Calculated properties

ZnBeGe2N4 (I-4, no. 82) by an optimally tuned hybrid with spin-orbit coupling => computed band-gap energy 4.1 eV
Mg3MnTe4 (P-4m2) by r2SCAN+rVV10 => computed band-gap energy 2.6 eV
BaAg2SiS4 (I222, no. 23) by G0W0 with spin-orbit coupling => computed band-gap energy 2.2 eV [experiment: BaAg2SiS4 (tetragonal, I-42m): band gap = 2.2 eV]
PbSe (Cmcm, no. 63) by QSGW => computed band-gap energy 1.7 eV [experiment: PbSe (Fm-3m): band gap = 0.27 eV (approximate)]
chalcopyrite ZnSnAs2 (I-42d) by r2SCAN+rVV10 => computed band-gap energy 0.4 eV [experiment: band gap = 0.7 eV (polycrystal, thermal gap from Arrhenius slope of high-temperature conductivity)]
Na5AgO4 (C2/m, no. 12) by DFT-HSE06 => computed band-gap energy 2.8 eV
MnSc2O4 (Fd-3m, no. 227) by DFT-HSE06 => computed band-gap energy 4.4 eV
Bi16GaSn15O56 (P-1) by DFT-r2SCAN => computed band-gap energy 0.0 eV
BaCa2(AsO4)2 (C2/c) by DFT-HSE06 => computed band-gap energy 5.8 eV
MgCdGe2P4 (I-4, no. 82) by DFT-HSE06 => computed band-gap energy 2.2 eV
Hf15Cr16Si16 (Cm, no. 8), no spin by DFT-r2SCAN => computed band-gap energy 0.0 eV
La8RuIr24Al15 (Cmm2, no. 35) by DFT-r2SCAN => computed band-gap energy 0.0 eV
Ag3AsSe4 (Pmn2_1, no. 31) by DFT-HSE06 => computed band-gap energy 0.9 eV
Mn2CoB2 (P4/mbm, no. 127) by r2SCAN+rVV10 => computed band-gap energy 0.0 eV
Ba24Bi15PaO64 (R3m, no. 160) by DFT-HSE06 => computed band-gap energy 1.9 eV
BaTiF6 (R-3m) by DFT-HSE06 => computed band-gap energy 6.7 eV
Hf15VO32 (Cm) by HSEsol => computed band-gap energy 3.3 eV
Cu2CdSiO4 (I-4, no. 82) by DFT-HSE06 => computed band-gap energy 0.9 eV
N2S4O2 (P-1, no. 2) by DFT-HSE06 => computed band-gap energy 2.9 eV
Mg2CdZnSe4 (I-42m, no. 121) by DD-r2SCANH with spin-orbit coupling => computed band-gap energy 3.2 eV
NaTa3N5 (Cmcm, no. 63) by DFT-PBEsol => computed band-gap energy 0.0 eV
2H-MoS2 (P6_3/mmc, no. 194) by DFT-HSE06 => computed band-gap energy 1.4 eV
KAuI4 (P2_1/c, no. 14) by DFT-HSE06 => computed band-gap energy 0.9 eV
perovskite ScRhO3 by DFT-HSE06 => computed band-gap energy 2.9 eV